Calculated properties

HSE06 gives tetragonal PbGeO4 [I41/a, no. 88] a calculated least direct gap of 1.17 eV.

r2SCAN+U gives layered lithium chromite [R-3m, no. 166] a density of 4.33 g/cm³.

PBE gives hexagonal Cr2CN [P-6m2, no. 187] a formation energy of -0.32 eV per atom.

r2SCAN gives tetragonal LiCoS2 [I-42d, no. 122] a spin polarisation of a current along its best direction of 0.0 %, a largest altermagnetic splitting of 0.29 eV, a mean altermagnetic splitting of 0.052 eV and a lead of the best altermagnetic order over the best other of 40.9 meV per magnetic atom.

HSE06 predicts that Li3BO3 [P2/c] has a calculated band gap of 7.00 eV.

r2SCAN+rVV10 gives monoclinic K2Al2Ti3O10 [C2/m, no. 12] a magnetic moment of 0.00 μB per atom.

HSE06 predicts that hexagonal LiBaBi [P63/mmc, no. 194] has a calculated least direct gap of 1.14 eV.

r2SCAN+rVV10 gives orthorhombic KOH·H2O [Cmc21, no. 36] a formation energy of -1.31 eV per atom. In experiments on KOH(H2O) (phase not stated), the formation enthalpy is -179.6 kcal/mol (298 K).

LDA gives hexagonal Lu2NiGe3 [P6/mmm, no. 191] (compare: mixture) a volume in LDA of 17.54 Å³ per atom and a formation energy in LDA of -0.717 eV per atom.

HSE06 predicts that Rb3YCl6 [R-3c] has a static dielectric constant of 6.2.

r2SCAN predicts that tetragonal CsCuF4 [P4/mmm, no. 123] has a density of 4.78 g/cm³, an energy above competing phases of -20 meV/atom and a cohesive energy of 3.55 eV/atom.

PBE predicts that tetragonal Ta3Os2Ir5Cu10 [P4/mmm, no. 123] has a magnetic moment of 0.00 μB per atom.

HSE06 predicts that trigonal LiOsWO6 [P321, no. 150] has a calculated band gap of 1.62 eV.

r2SCAN+rVV10 gives monoclinic Na2TlAg3S3 [P21/m, no. 11] a density of 5.69 g/cm³, an energy above competing phases of 46 meV/atom and a cohesive energy of 3.13 eV/atom.

r2SCANh gives monoclinic Ag2Zn2TeO6 [C2/m, no. 12] a magnetic moment of 0.00 μB per atom.

r2SCAN gives trigonal NiMnSe2 [P-3m1, no. 164] a density of 6.33 g/cm³ and a cohesive energy of 3.87 eV/atom.

r2SCAN+U predicts that monoclinic V3F8 [C2/m, no. 12] has a volume of 12.8 Å³ per atom.

r2SCAN gives trigonal CsLaHf2S6 [P-31m, no. 162] a volume of 33.1 Å³ per atom.

r2SCAN gives ST12 germanium a density of 5.77 g/cm³, an energy above competing phases of 177 meV/atom and a cohesive energy of 3.70 eV/atom. Experimentally, it has a density of 5880 kg/m³ (γ, tP12, metastable, decompressed from high pressure). Experimentally, Ge (Fd-3m) has a cohesive energy of 3.85 eV per atom (experimental).

r2SCAN predicts that monoclinic PdSnF8 [C2/c, no. 15] has a magnetic moment of 0.00 μB per atom.

HSE06 gives cubic LiHgReO4 [F-43m, no. 216] a calculated least direct gap of 3.49 eV.

r2SCAN+rVV10 predicts that trigonal MgAl2Ge2N4 [P-3m1, no. 164] has a calculated least direct gap of 2.09 eV.

HSE06 gives tetragonal CsSrSb [P4/nmm, no. 129] a calculated band gap of 1.97 eV.

r2SCAN+rVV10 gives rhombohedral cadmium diiodide [R3m, no. 160] a volume of 35.9 Å³ per atom. Experimentally, it has a volume of 35.47 Å³/atom (diffraction).